formula, space group, case, functional, remark, bulk modulus K [GPa], experiment
pyrochlore La2Zr2O7, -, -, LDA, -, 181, "bulk modulus = 168 GPa (powder, synchrotron XRD in a diamond anvil cell)"
smithsonite (ZnCO3), No. 167, -, "r2SCANh, Reuss's bound, as under hydrostatic pressure", -, 133, bulk modulus = 124 GPa (compression equation of state)
α-Li2O, -, -, "PET-OMAD, Reuss's bound at 300 K, on a structure that the potential relaxed and DFT didn't", -, 72, bulk modulus = 90 GPa (anti-fluorite)
ZnWO4, P2/c, -, "PBEsol, Reuss's bound at 300 K, on the crystal relaxed again in that", -, 143, bulk modulus = 153 GPa (ultrasonic velocities)
Li2B4O7, No. 110, -, "BLYP, Reuss's bound, as under hydrostatic pressure", -, 39, -
Ti3SiC2 MAX phase, -, -, BEEF-vdW, -, 186, "bulk modulus = 185.6 GPa (polycrystal, 298 K, resonant ultrasound spectroscopy)"
rutile MgF2, P42/mnm, -, revTPSS, -, 96, bulk modulus = 101.9 GPa (adiabatic)
RbTiO(PO4), Pna21, -, LAK, -, 91, -
rhombohedral BiFeO3, -, -, "HSE06+D3, Reuss's bound, as under hydrostatic pressure", -, 114, "bulk modulus = 100 GPa (powder, synchrotron XRD in a diamond anvil cell at room temperature)"
rock-salt LaTe, No. 225, structure from r2SCAN with the rVV10 vdW correction, RPA, -, 66, bulk modulus = 60.6 GPa
KPb2Cl5, No. 14, -, "SCAN, Reuss's bound, as under hydrostatic pressure", it relaxed far from the starting structure, 24, -
Os, P63/mmc, -, rev-vdW-DF2, -, 413, bulk modulus = 412 GPa
gray As, -, -, r2SCAN+D3, -, 44, bulk modulus = 63.1 GPa (298 K)
hexagonal close-packed Lu, -, -, r2SCAN+D3, -, 49, bulk modulus = 47.6 GPa (CRC handbook value)
NaI, No. 225, -, AM05, -, 14, "bulk modulus = 15.1 GPa (rocksalt, 293 K)"
orthorhombic CsPbBr3, Pnma, -, revPBE+D3, -, 17, "bulk modulus = 15 GPa (orange 3D perovskite, single crystal, high-pressure single-crystal XRD)"
PrRu4P12, No. 204, -, revPBE+D3, -, 186, "bulk modulus = 207 GPa (give or take 12, at room temperature, by x-ray diffraction under pressure, on a powder)"
ilmenite-type MgTiO3, -, -, revTPSS, -, 171, "bulk modulus = 161 GPa (single crystal, high-pressure single-crystal X-ray diffraction)"
TiOCl, No. 59, -, r2SCAN+rVV10, -, 42, "bulk modulus = 31 GPa (orthorhombic layered oxyhalide, ambient-pressure phase, 300 K, synchrotron x-ray powder diffraction)"
rhombohedral Sb2Te3, -, -, "PBE, Reuss's bound, as under hydrostatic pressure", -, 11, "bulk modulus = 36.1 GPa (alpha, rhombohedral, powder, equation of state from earlier experiments)"
m-ZrO2, -, -, rVV10, -, 182, "bulk modulus = 159 GPa (powder, 298 K, synchrotron X-ray diffraction under hydrostatic pressure)"
half-Heusler NbFeSb, -, -, vdW-DF2, -, 133, -
MnAl2O4 spinel, No. 227, -, r2SCANh, -, 207, "bulk modulus = 200 GPa (single crystal, Brillouin scattering)"
ureyite (NaCrSi2O6), -, -, BEEF-vdW, -, 116, "bulk modulus = 134 GPa (with a fitted pressure derivative of 2.0, by high-pressure x-ray diffraction, on a single crystal)"
tephroite (Mn2SiO4), -, -, "PBEsol, Reuss's bound at 300 K, on the crystal relaxed again in that", -, 118, "bulk modulus = 128 GPa (olivine, single crystal, 298 K, adiabatic)"
inverse spinel NiFe2O4, No. 74, -, B3LYP, -, 187, "NiFe2O4 (Fd-3m): bulk modulus = 187.7 GPa (polycrystal, 298 K, adiabatic)"
Zr2SnC MAX phase, -, -, rVV10, -, 126, -
CuAs2O4, P42/mbc, -, "vdW-DF3-opt2, Reuss's bound, as under hydrostatic pressure", -, 30, -
rock-salt TiC, -, -, r2SCAN0, -, 284, "bulk modulus = 242 GPa (NaCl structure, from elastic constants)"
B1 LiF, -, -, BLYP, -, 66, "bulk modulus = 67.1 GPa (rocksalt, 293 K)"
rhombohedral PrAlO3, -, -, LAK, -, 202, -
NdPO4, P21/c, -, MS2, -, 124, bulk modulus = 127 GPa (polycrystal)